Computed values

γ-CuI (space group F-43m) by r²SCAN -> direction-averaged hole mass mh (harmonic mean) 0.494 mₑ; vs expt.: hole mass = 1.4 m_e (from emission band temperature shift, exciton-electron collision emission)
A15 niobium-germanium (space group Pm-3n, no. 223) by PBE -> average volume per atom 17 Å3/atom; vs expt.: volume = 17.25 Å³/atom (diffraction)
MnFeAs (space group P-62m, no. 189), (10-10) biaxial strain, ε = -0.75% by PBE -> unit-cell parameter c 3.313 Å, ρ_calc 7.947 g/cc, minimum first-shell distance around Fe 2.340 Å, maximum first-shell bond length around iron 2.397 Å, strain along the (10-10) plane normal 0.708 %; vs expt.: unstrained MnFeAs (P-62m): a = 6.263, c = 3.544 Å (diffraction)
B2 AlRu by PBE -> bulk modulus B 203 GPa; vs expt.: bulk modulus = 208 GPa (polycrystal, experimental column of Table 8)
Sc2Ti2O7 (space group C2/m, no. 12), (010) biaxial strain, ε = +1.5% by PBE0 -> calculated Eg 6.1 eV
ZrTiO4 (space group P21), +3% uniaxial strain along [010] by LDA -> E(ε) − E(0) 8.482 meV per atom, uniaxial stress (tension positive) 8.931 GPa
fluorite-type CoSi2 (space group Fm-3m), -1.2% biaxial strain in the (001) plane by CHGNet 0.3.0 (machine-learned potential) (remark: without LO-TO splitting) -> highest-frequency Γ mode without LO–TO splitting 291 cm⁻¹
Fe4Co3Ni (space group P4/mmm), +0.5% uniaxial strain along [110] by PBE -> average volume per atom 12 Å3/atom